DFT results

Task: estimate the rev-vdW-DF2 result for Pb4SSe2Te in Pm.
Answer: formation energy -0.51 eV/atom

Q: What does MACE-MPA-0 (machine-learned potential) give for Ca2HfSnO6 in P4/mmm?
A: The lowest q = 0 optical phonon frequency ν_opt (minus sign if imaginary) is -148.7 1/cm.

Q: What does PBE give for AgBi3 in Pm-3m?
A: The cell parameter a is 4.873 angstrom, the mass density is 10.54 g/cc and the mean NN distance is 3.446 angstrom.

Q: What does PBE0@PBE give for SnGe2Se3 in C2/m (remark: doubtful: the gap is so narrow that the bands may be crossed or inverted)?
A: The theoretical minimum direct band gap is 0.089 eV.

Q: What does PET-OMat-S (machine-learned potential) give for Ti2Si3C3Sn2 in R3m?
A: The cell volume per atom is 15.7 Å3/atom.

Q: What does PBEsol give for half-Heusler HfNiSi?
A: The lowest q = 0 optical phonon frequency ν_opt (minus sign if imaginary) is 245.6 1/cm and the extraordinary minus ordinary refractive index is 0.000.

Q: What does r²SCAN give for VSe (vanadium(II) selenide) in Cmcm?
A: The cell volume per atom is 18.5 Å3/atom.
In experiments on VSe (P63/mmc), the volume is 16.59 Å³/atom (diffraction).

Task: estimate the PBEsol result for HfZrTiN₃ in P3̄m1 (P-3m1 order with 0% unlike pairs).
Answer: density of states within about 0.4 eV of the Fermi energy 0.336 states/eV per atom and energy relative to the ordered P3m1 structure 3.695 meV per atom

Task: estimate the PBEsol result for ZrTi₃Si₃Ge in Pm (+1.2% biaxial strain in the (001) plane).
Answer: cell volume per atom 15.7 Å3/atom

Q: What does PBE give for CoNi₄Al₇ in P2/m (at 4 GPa)?
A: The density of states within about 0.4 eV of the Fermi energy is 0.473 states/eV per atom.

Task: estimate the PW91 result for L12 Fe₃Ge (remark: without LO-TO splitting).
Answer: highest phonon wavenumber at q = 0 (without LO–TO splitting) 273 1/cm

Task: estimate the LDA result for Ga4NSb3 in Amm2 (remark: doubtful: the result may have an error that comes from the set-up or the analysis).
Answer: average distance from the Ga site to its first coordination shell 2.315 angstrom

Q: What does GLLB-SC give for SiGe in P3m1 (at 1 GPa)?
A: The conduction-band effective mass is 0.27 mₑ.

Q: What does PBE give for Li₃AlAs₂Mo₂O₁₄ in P1̄ (-2.4% uniaxial strain along [001])?
A: The total energy per atom referenced to zero strain is 2.566 meV per atom and the axial stress under uniaxial loading (tensile positive) is -2.718 GPa.

Task: estimate the LDA result for WReS₂Se₂ in P6̄m2 (at 4 GPa).
Answer: maximum local spin moment 0.000 Bohr magnetons and spin polarization near the Fermi level 1.15 %

Q: What does PBEsol give for Lu₂CH₂ in I4̄m2?
A: The conduction-band effective mass is 1.62 mₑ.

Q: What does r2SCAN+rVV10 give for L12 Pt₃In (remark: doubtful: it includes the strain energy of another functional's geometry)?
A: The formation energy is -0.44 eV/atom.

Q: What does PET-OMat-S (machine-learned potential) give for Ag₂PbSnS₄ in C2/m?
A: The cell volume per atom is 21.5 Å3/atom.

Task: estimate the PBE result for InGaS₂ in I222.
Answer: mass density 4.301 g/cc, mean NN distance 2.573 angstrom, cell parameter a 6.387 angstrom, b-axis length 7.719 angstrom, lattice parameter c 7.788 angstrom and ⟨d⟩ from the S site to its 2 NNs 2.422 angstrom

Q: What does PET-MAD-S 1.6 (machine-learned potential) give for CsCl-type PdMg in Pm-3m?
A: The bulk modulus B0 is 92 GPa.

Q: What does r²SCAN give for RbCdI₃ in P6₃mc?
A: The mass density is 4.493 g/cc, the mean NN distance is 3.229 angstrom, the cell parameter a is 8.276 angstrom, the lattice parameter c is 7.210 angstrom and the ⟨d⟩ from the I site to its 2 NNs is 3.003 angstrom.

Task: estimate the MACE-MPA-0 (machine-learned potential) result for Hf₃V₂Al₃ in P6₃/mcm.
Answer: formation energy -0.28 eV/atom

Task: estimate the PET-OMat-S (machine-learned potential) result for NbMo₃N₄ in P6̄m2 (-1% biaxial strain in the (10-10) plane).
Answer: total energy per atom referenced to zero strain 4.540 meV per atom and ⟨σ∥⟩ (tension positive) -7.207 GPa

Task: estimate the PBEsol result for Si₃GeSn₂ in Imm2 (+3% uniaxial strain along [010], other dimensions held).
Answer: density of states within about 0.2 eV of the Fermi energy 0.121 states/eV per atom, total energy per atom referenced to zero strain 7.441 meV per atom and axial stress under uniaxial loading (tensile positive) 3.101 GPa

Q: What does PBE+U give for Li₁₁Gd₂Pb₅ in P3̄m1?
A: The formation energy is -0.29 eV/atom.

Task: estimate the PBEsol result for Be₂Zn₃S₄Se in R3m (+0.8% uniaxial strain along [11-20]).
Answer: lattice parameter c 45.31 angstrom, mass density 3.925 g/cc, mean NN distance 2.197 angstrom, distance from beryllium to the closest atom in its first coordination shell 2.081 angstrom, longest Be bond length in the first coordination shell 2.257 angstrom and average transverse strain -0.212 %

Q: What does PBEsol give for wurtzite aluminium nitride in P6₃mc?
A: The cell volume per atom is 10.5 Å3/atom.
In experiments on it, the volume is 10.43 Å³/atom (diffraction).

Q: What does PBEsol give for gamma-Zn3P2O8 in P21/c (+2% uniaxial strain along [010])?
A: The theoretical E_gap is 3.63 eV.

Task: estimate the PBE+D3(BJ) result for AuO₄I in I4̄2m (remark: doubtful).
Answer: mean NN distance 1.914 angstrom, cell parameter a 5.168 angstrom, lattice parameter c 7.208 angstrom and ⟨d⟩ from the Au site to its 4 NNs 2.289 angstrom

Task: estimate the PBE+D3(BJ) result for CdGeS₃ in R3m (on the lattice of ZnGeS3).
Answer: density of states within about 0.2 eV of the Fermi energy 0.434 states/eV per atom

Task: estimate the r²SCAN result for BaSrTi2O6 in Fm-3m (-0.5% uniaxial strain along [110]).
Answer: theoretical minimum direct band gap 2.209 eV
When BaSrTi2O6 (alloy, Pm-3m) is measured, the smallest direct gap is 3.96 eV (film, optical transmittance).

Task: estimate the PBEsol result for spinel cobalt(II) chromite (-1.6% biaxial strain in the (001) plane).
Answer: cell volume per atom 10.1 Å3/atom
Experiment gives unstrained CoCr2O4 (Fd-3m) a volume of 10.34 Å³/atom (diffraction).